## Ni3Sb in Pmmn, no. 59
DFT (r2SCAN) results
cell volume per atom: 12.5 Å^3/atom
experimental value: volume = 13.02 Å³/atom (diffraction)

## WMoSe4 in P-6m2
HSE06+D3 results
cell volume per atom: 20.7 Å^3/atom

## SnGeO4 in Cmmm, no. 65
hybrid DFT (HSE06) results
cell volume per atom: 10.6 Å^3/atom

## Ba2ZnAs2 in Ibam, no. 72
hybrid DFT (HSE06) results
cell volume per atom: 30.8 Å^3/atom
experimental value: volume = 30.14 Å³/atom (200 K, diffraction)